* ZnIn2GeO6 in #87: PBEsol mass density 6.993 g/cm^3, mean distance to the closest neighbouring atom 1.939 Å, lattice parameter a 5.504 Å, c 7.268 Å, avg. NN distance at the In site (4 neighbors) 2.221 Å
* HgZnSSe in R3m, +2% uniaxial strain along [0001]: PBEsol lattice parameter a 4.047 Å, c 20.35 Å, mass density 6.505 g/cm^3, mean distance to the closest neighbouring atom 2.414 Å, shortest center-to-vertex distance in the Se coordination polyhedron 2.475 Å, longest Se–X distance (X = first-shell neighbor) 2.644 Å
* platinum diselenide (PtSe2), two-dimensional structure, +1% in-plane uniaxial strain perpendicular to the shortest lattice vector, other dimensions fixed: GFN1-xTB (tight binding) lowest zone-centre optic mode frequency (negative when imaginary) 145.2 1/cm
* CdZrO2Br2 in #99: PBE+D3(BJ) lattice parameter a 3.685 Å, c 8.417 Å, mass density 5.744 g/cm^3, mean distance to the closest neighbouring atom 2.439 Å, shortest center-to-vertex distance in the Zr coordination polyhedron 2.045 Å, longest Zr–X distance (X = first-shell neighbor) 2.045 Å
* HfZrGe2O8 in Pm: PBE E_f -2.47 eV atom⁻¹
* Ga2AlN3 in #36: LDA direction-averaged hole mass m_h (harmonic mean) 0.541 mₑ
* ScGaAl2N4 in Pm, +3.6% shear strain between [001] and [010]: PBE (remark: doubtful) direction-averaged hole mass m_h (harmonic mean) 2.012 mₑ
* MgZnSn2O6 in #8: PBEsol E_f -1.86 eV atom⁻¹
* CoAuRuAl in #47, at p = 9 GPa: PBEsol volume 13.0 A^3/atom
* B2 TiRu in Pm-3m: LDA volume 13.9 A^3/atom; vs lab value: volume = 14.42 Å³/atom (diffraction)
* Ba2ZrTiO6 in #225: MACE-MPA-0+D3(BJ) (machine-learned potential) E_f -3.39 eV atom⁻¹
* ZrSe2, sheet: PBEsol lowest zone-centre optic mode frequency (negative when imaginary) 106.7 1/cm
* Ge9Si in #119: PET-OMat-S (machine-learned potential) K_0 58 GPa
* TiCo3Al2 in #164: PET-OMat-S (machine-learned potential) (remark: without LO-TO splitting) top zone-centre optical mode 341 1/cm
* Cd3ZnPbSeTe4 in #21: HSE06@PBE calculated band gap E_g 0.66 eV
* Ga5AlP6 in Cm, -2% uniaxial strain along [010]: PBE lattice parameter a 12.93 Å, b lattice parameter 3.816 Å, c 11.10 Å, mass density 3.769 g/cm^3, mean distance to the closest neighbouring atom 2.368 Å, shortest center-to-vertex distance in the P coordination polyhedron 2.364 Å